DFT results

DFT (PBE) gives Y3Pt2Ga9 (Immm) (+1% biaxial strain in the (100) plane, other dimensions held) a computed band-gap energy of 0.00 eV.
GW (G0W0@PBE) gives InO₆Sc₂Y (R3, #146) (+1.5% biaxial strain parallel to (0001)) a computed band-gap energy of 4.83 eV.
r2SCAN+rVV10 gives AgAu₂CuNa₁₂O₈ (Amm2, #38) (-3% biaxial strain parallel to (001)) a computed band-gap energy of 1.81 eV.
WC predicts that BiLi₂NbO₆ (R3, #146) (in the Li₂TaNbO₆ lattice) has a computed band-gap energy of 1.81 eV.
DFT (PBE) gives CuF₄In (R-3m, #166) a computed band-gap energy of 0.00 eV.
PW91 predicts that GeN₈SiSn₂Zn₄ (P1, #1) (-2% biaxial strain parallel to (001)) has a computed band-gap energy of 1.44 eV.
PBE0 predicts that ordered Sn₀.₂₅Ge₀.₇₅Te (C2/m, #12) (uniaxial strain ε = -2.4% along [100]) (remark: doubtful: the k-points may have missed a band edge, or a crossing of bands) has a computed band-gap energy of 0.50 eV.
DFT (LDA) gives Cu₂IrN₆Re (R-3, #148) (P = 12 GPa) a computed band-gap energy of 0.00 eV.
r2SCAN0 predicts that BrK (F-43m, #216) has a computed band-gap energy of 6.46 eV. In experiments on BrK (Fm-3m), the band gap is 7.6 eV.
DFT (PBE) predicts that Pb₃S₂Se₂Sn (Pmmm, #47) has a computed band-gap energy of 0.00 eV.
PBE0@PBE predicts that SSeSn (P6₃mc, #186) (+1.5% biaxial strain parallel to (0001)) has a computed band-gap energy of 1.92 eV. In the lab, SSeSn (alloy, P-3m1) shows a band gap of 1.59 eV (nanostructure, diffuse reflectance).
GW (G0W0@PBE) gives ordered Ge₀.₅Si₀.₅O₂ (Cmmm, #65) (uniaxial strain ε = +1.2% along [100]) a computed band-gap energy of 4.97 eV.
DFT (PBE) predicts that Cs2PbO3 (Cmcm) has a computed band-gap energy of 1.67 eV.
PW91 predicts that CuLi₂O₂ (C2/c, #15) has a computed band-gap energy of 0.00 eV.
HSE06@PBE predicts that Hf₃N₄O₆Zr₃ (Cm, #8) has a computed band-gap energy of 4.24 eV.
DFT (LDA) gives K3LiO2 (Pn-3m) a computed band-gap energy of 1.55 eV.
hybrid DFT (HSE06) predicts that Cd₂S₄SeZn₃ (R3m, #160) (P = 1.5 GPa) has a computed band-gap energy of 2.41 eV.
HSEsol predicts that Cu₂Se₄SnZn (I-42m, #121) (+1.5% biaxial strain parallel to (100)) has a computed band-gap energy of 0.33 eV. In experiments on unstrained Cu2Se4SnZn (kesterite, I-4), the band gap is 1.0 eV (approximate value).
DFT (PBEsol) gives ordered PbS₀.₅Te₀.₅ (R-3m, #166) a computed band-gap energy of 0.41 eV.
hybrid DFT (HSE06) predicts that O₃S₃Sc₄ (P2/m, #10) (P = 12 GPa) has a computed band-gap energy of 0.67 eV.
hybrid DFT (HSE06) gives ordered W₀.₅Mo₀.₅O₃ (Amm2, #38) (+2.25% shear, axes [010] and [001]) a computed band-gap energy of 2.51 eV.
PBE+U predicts that orthorhombic BaO₃Ti (+1% biaxial strain parallel to (001)) has a computed band-gap energy of 2.70 eV. In the lab, unstrained BaO3Ti (tetragonal, P4mm) shows a band gap of 3.3 eV.
DFT (PBE) gives rock-salt InN (in the ZrN lattice) a computed band-gap energy of 0.27 eV. Measurements on unstrained InN (P63mc) find a band gap of 0.68 eV (300 K, direct).
r2SCAN+rVV10 gives WMo3O12 (Pm) (-1.2% biaxial strain in the (001) plane) a computed band-gap energy of 1.50 eV.